Computed values

With DFT-PBE, we obtain for Ba2ScNbO6 in P4/mmm, No. 123 (+0.5% uniaxial strain along [110]) a volume of 14.4 Å³/atom. With SevenNet-l3i5+D3(BJ) (machine-learned potential), we obtain for Bi5SbSe4Te5 in Cm, No. 8 (+2.4% biaxial strain in the (001) plane) a volume of 31.3 Å³/atom. Calculations on 4H-zinc sulfide in P63mc, No. 186 (-1.5% biaxial strain in the (0001) plane) with PBE+D3(BJ) yield a volume of 19.4 Å³/atom. When unstrained ZnS (4-layer polytype, P63mc) is measured, the volume is 19.81 Å³/atom (diffraction). With DFT-r2SCAN, we obtain for Mg3Cd2Zn3S8 in Cmm2, No. 35 a volume of 22.1 Å³/atom. Calculations on Co4HfZrSi4 in Cmmm (-3% uniaxial strain along [010]) with DFT-PBE yield a volume of 13.3 Å³/atom. Calculations on BaCaZr2O6 in Cmmm with rigid-ion Morse (force field) yield a volume of 14.2 Å³/atom. Calculations on In3GaN4 in P-43m with MACE-MPA-0+D3(BJ) (machine-learned potential) yield a volume of 14.6 Å³/atom. Calculations on RuIrO4 in Cmmm, No. 65 (-0.8% biaxial strain in the (010) plane) with DFT-PBEsol yield a volume of 10.3 Å³/atom. With PBE+D3(BJ), we obtain for Cd2AsCl in P3m1 (at 1.5 GPa) a volume of 27.8 Å³/atom. With DFT-PBE, we obtain for cubic vanadium nitride a volume of 8.7 Å³/atom. As measured, it has a volume of 8.82 Å³/atom (293 K, diffraction). With PET-OMAD-S (machine-learned potential), we obtain for ScTaB4 in Pmmm, No. 47 (-1.5% biaxial strain in the (001) plane) a volume of 9.0 Å³/atom. Calculations on ZrSi2O6 in C222, No. 21 with DFT-PBE yield a volume of 17.4 Å³/atom.